First-principles data

Crystal & Symmetry & System & Theory & Remark & Result & measured \\
\hline
V7Co & Im-3m & - & r²SCAN+DMFT at 600 K with a fixed double counting & with mostly assumed scattering & electronic contribution to the thermal conductivity of the paramagnetic phase at 600 K (DMFT) 57.1 W m⁻¹ K⁻¹ & - \\
Mg2ZnO3 & #164 & - & DFT-HSE06 & - & calculated minimum direct band gap 5.14 eV & - \\
MnVO3-II & - & - & r²SCAN+U & - & density 5.11 g/cm³; energy relative to competing phases 57 meV atom⁻¹ & - \\
Pu2Ga & P63/mmc & - & time-dependent r²SCAN & - & main EELS peak energy (TDDFT) 13.7 eV & - \\
ScIrO4 & #14 & - & DFT-r2SCAN & - & largest atom-resolved magnetic moment 0.68 μ_B; Js 0.00 T; E(lowest non-FM order) − E(FM) -47 meV per magnetic atom & - \\
Ru3AlSi2 & #123 & - & DFT-r2SCAN & - & total magnetic moment per atom 0.0 μB/atom & - \\
Fe3Ni2 & R-3m & (01-18) surface & DFT-r2SCAN & - & work function 4.3 eV & - \\
Co2Mn3O8 & Pmn21 & gap: HSE06, wavelength: 589, thickness: 500 & r²SCAN+U & - & calculated Kane energy at the minimum direct band gap 0.04 eV & - \\
Mn4Fe3Al & R-3m & - & DFT-r2SCAN & - & atomic volume 13 Å3/atom & - \\
CaNi3Cu2 & #191 & - & revTPSS & - & total magnetic moment per atom 0.0 μB/atom & - \\
Cd2PbSiP4 & #82 & - & an optimally tuned hybrid with spin-orbit coupling & - & calculated VBM–CBM gap 1.1 eV & - \\
Mo2C & P-31m & - & DFT-r2SCAN & - & electrical resistivity of a square nanowire 8 nm wide at 300 K (r2SCAN, with any SOC correction) 58.7 μΩ-cm; electron Drude lifetime τD at T = 300 K from r2SCAN, with spin–orbit correction if any 4.6 fs; phonon-limited electrical resistivity at 77 K from the Ziman formula 6.64 μΩ-cm; bare plasma frequency from the r2SCAN functional, after any correction for spin-orbit effects 4.70 eV; r2SCAN phonon-limited temperature coefficient of resistivity α at 300 K with any correction for spin-orbit coupling 0.391 % per K; ρ_max/ρ_min over directions (r2SCAN, SOC-corrected where applicable) 1.03 & - \\
CuBeGaSe3 & #8 & - & DFT-r2SCAN & - & atomic volume 20 Å3/atom & - \\
NaRhBi & #62 & - & r²SCAN+rVV10, with independent particles & - & thin-film extinction coefficient (k) at λ = 193 nm 1.31; n (film, λ = 193 nm) 1.51 & - \\
YBi3Te6 & R3m & - & derived from AMSET without the carriers' screening of phonons (r²SCAN's bands fitted to HSE06's, with spin-orbit coupling), and from the phonons' Boltzmann equation (r²SCAN+rVV10) & - & peak n-type ZT at 600 K with the lattice thermal conductivity scaled from 300 K 0.462 & - \\
SrCaTl(013) surface & #62 & - & DFT-r2SCAN & - & work function 3.1 eV & - \\
HgSb2 & #164 & - & r²SCAN+D4 & - & total magnetic moment per atom 0.0 μB/atom & - \\
Li5Fe5Cr2O12 & #5 & - & r²SCAN+U & without LO-TO splitting & highest phonon wavenumber at q = 0 (without LO–TO splitting) 636 cm^-1 & - \\
nickel pyrovanadate & #14 & - & r²SCAN+U & - & atomic volume 11 Å3/atom & volume = 11.33 Å³/atom (diffraction) \\
Ba2InTaO6 & Fm-3m & - & G0W0 from r²SCAN, before the exciton & - & calculated Eg (G0W0, no excitonic correction) 6.43 eV & - \\
Th4Bi3 & #220 & - & r²SCAN+rVV10, quasi-harmonic to first order & - & r2SCAN thermal pressure coefficient at 300 K 1.81 MPa/K; mode-averaged Gruneisen parameter ⟨γ⟩ at T = 300 K (vdW-corrected r2SCAN) 1.40; average linear thermal expansion coefficient at 300 K (dispersion-corrected r2SCAN) 8.1 ppm/K & - \\
BeTe & F-43m & - & r²SCAN, quasi-harmonic to first order & - & mean linear thermal expansion coefficient at 300 K from r2SCAN 8.4 ppm/K; mean linear CTE (300–1000 K, r2SCAN) 10.0 ppm/K; thermodynamic Gruneisen parameter γth at T = 300 K from the r2SCAN meta-GGA 0.958; r2SCAN thermal pressure coefficient at 300 K 1.45 MPa/K & linear thermal expansion coefficient = 7.66 10⁻⁶/K (300 K, handbook value) \\
Ag3SbO4 & P4122 & (210) surface & DFT-r2SCAN & - & surface energy per unit area 0.8 J m⁻² & - \\
ZrGeO4 & Cmmm & - & DFT-r2SCAN & - & B0 229 GPa & ZrGeO4 (I41/a): bulk modulus = 238 GPa \\
BaIr2In5 & Immm & - & DFT-r2SCAN & - & total magnetic moment per atom 0.0 μB/atom & - \\
NaMgBO3 & Pmmn & no spin & DFT-r2SCAN & - & density 2.74 g/cm³; cohesive energy (E_coh) 5.46 eV per atom & - \\
OsSbSe & #14 & - & DFT-r2SCAN & - & modulus of rigidity (G) 98 GPa; Young's modulus (Y) 241 GPa & - \\
Sr5Ta4O15 & #164 & - & r²SCANh & without LO-TO splitting & highest phonon wavenumber at q = 0 (without LO–TO splitting) 915 cm^-1 & - \\
NbVB3 & #63 & - & DFT-r2SCAN & - & lowest principal value of ρe-ph at 300 K from r2SCAN with any correction for spin-orbit interaction 13.36 μΩ-cm & - \\
CdSnSe & #67 & - & r²SCAN+rVV10 & - & ΔHf -0.2 eV per atom & - \\
NaNbS2 & #194 & - & DD-RSH-CAM with spin-orbit coupling & - & calculated VBM–CBM gap 1.1 eV & - \\
Ta3Ir5 & #65 & - & r²SCAN+rVV10 & - & density 20.41 g/cm³; energy relative to competing phases 50 meV atom⁻¹; cohesive energy (E_coh) 8.53 eV per atom; DOS(EF) 0.53 per eV per atom & - \\